{"formula": "CO2 (carbon dioxide)", "sg": "P42/mnm", "experimental value": "CO2 (Pa-3): volume = 14.82 Å³/atom (150 K, diffraction)", "xc": "r2SCAN+rVV10", "average volume per atom [A^3/atom]": 13.5}
{"formula": "Rb2CuVO4", "sg": "P21/c", "xc": "DFT-r2SCAN", "average volume per atom [A^3/atom]": 18.7}